tetragonal Li2PbSn (space group No. 123); PBE (remark: doubtful: the k-mesh, or the interpolation on it, may be too coarse); density of electronic states g(E) within roughly 0.2 eV on either side of the Fermi level: 0.402 states/eV per atom; mean carrier speed at the Fermi energy: 9.949 10⁵ m/s
ordered W0.5Mo0.5Se2, nanosheet; PW91; average electron effective mass: 0.46 m0
cubic KTO (space group No. 221), input structure in space group P4/mbm; LDA; ΔE_f: -3.2 eV/atom [expt.: formation enthalpy -1408 kJ/mol, or -2.919 eV/atom (perovskite, powder, calorimetry)]
hexagonal Mn3Ir (space group No. 194), +1.6% biaxial (11-20) strain at constant perpendicular cell length; PBEsol; density of electronic states g(E) within roughly 0.2 eV on either side of the Fermi level: 1.115 states/eV per atom; strain energy E_s: 13.33 meV per atom; mean biaxial stress (tension positive): 11.54 GPa